Computed values

Compound  Space group  System  experiment  Theory  Remark  Result
NaPF6 (001)  Fm-3m, no. 225  3.9 Å thick layer  -  PBE0@PBE  -  electron affinity 1.26 eV
Li2GaPTe  P4/mmm, no. 123  -  -  PBEsol+D3(BJ)  doubtful: it includes the strain energy of another functional's geometry  formation energy -0.46 eV/atom
SrMgF4  P4/mmm, no. 123  -  SrMgF4 (P21): volume = 13.31 Å³/atom (298 K, diffraction)  LDA  -  volume 12.5 A^3/atom
AlB2N3 (100)  Imm2, no. 44  6.8 Å thick layer  -  PBE  -  electron affinity 3.27 eV
Al4P3As  R3m  -  -  SevenNet-l3i5 (machine-learned potential)  -  min. optical phonon freq. at Γ (imag. as negative) 69.46 1/cm
wurtzite AlP  P63mc, no. 186  S-on-P substitution, 1 out of 18  -  PBEsol  -  cell parameter a 3.875 Å; length of lattice vector c 6.296 Å; average distance from the dopant site to its 4 nearest neighbors 2.427 Å; ΔV/V (per-atom volumes) -0.295 %
YPbPS  P4/mmm  -  -  PBEsol  -  bulk modulus 76 GPa
PtAu  P-6m2, no. 187  -  -  PBEsol  -  density of states within about 0.4 eV of the Fermi energy 0.589 states/eV per atom
WMoS3Se  P3m1  Ta substituting for Mo, 1 in 4  -  PBE+D3(BJ)  -  substitution energy E_sub -0.65 eV
ZrTa2C3  P-3m1, no. 164  -  -  RPBE  -  density of states within about 0.4 eV of the Fermi energy 0.294 states/eV per atom
Ag5O6I  R-3c  Cu substituting for Ag (9-fold site), 1 in 10  -  PBEsol  -  substitution energy E_sub 0.04 eV
Li2TaNbO6  R3, no. 146  -  -  MACE-MPA-0 (machine-learned potential)  -  bulk modulus 106 GPa
ordered In0.5Ga0.5N  P-4m2, no. 115  neutral vacancy on the In sublattice, cell size N_atoms = 32  -  PBEsol  -  average outward displacement of the defect's nearest neighbors 0.122 Å; maximum atomic displacement in the host lattice 0.143 Å
Mg4Ni3 (001)  C2/m, no. 12  5.3 Å thick layer  -  r2SCAN  -  density of states within about 0.2 eV of the Fermi energy 0.750 states/eV per atom
SnSi5 (11-20)  P3m1, no. 156  5.9-Å-thick slab passivated with hydrogen  -  PBEsol  -  z_max − z_min of the non-H nuclei in the slab 4.266 Å; closest contact distance among atoms other than hydrogen 2.342 Å
Cs5Sr2Sb3 (100)  I4/mmm, no. 139  11.7 Å thick layer  -  r2SCAN  doubtful: it includes the strain energy of another functional's geometry  surface energy 0.28 J/m^2
Ru2Pt (001)  Immm, no. 71  16.3 Å thick layer  -  PBE  -  work function φ 4.34 eV
In2Al3PAs4 (010)  Imm2, no. 44  4.1 Å thick layer  -  PBE  -  electron affinity 3.42 eV
ordered Ga0.5Al0.5N  -  (11-20)-oriented film, ≈8 Å thick, Al → Sc substitution at the outermost Al sites  -  PBEsol  -  VBM depth below vacuum 4.47 eV
YScTa2O8  P2, no. 3  Nb-on-Ta substitution (site 1 of 2), 1 out of 4  -  PBEsol  -  substitution energy E_sub 0.52 eV
ZnSnO3  C2/m  (001) surface, 11.8 Å film  -  PBEsol  -  electron affinity 6.13 eV
InSbTe3  R3m  -  -  PBE+D3  doubtful: it includes the strain energy of another functional's geometry  formation energy -0.21 eV/atom
ordered Mg0.5Zn0.5O  P4/mmm, no. 123  -  -  PBEsol  -  bulk modulus 177 GPa
ScBi2AlO6  R3, no. 146  neutral vacancy on the Al sublattice, cell size N_atoms = 40  -  r²SCANh  doubtful  total spin moment per cell 1 μ_B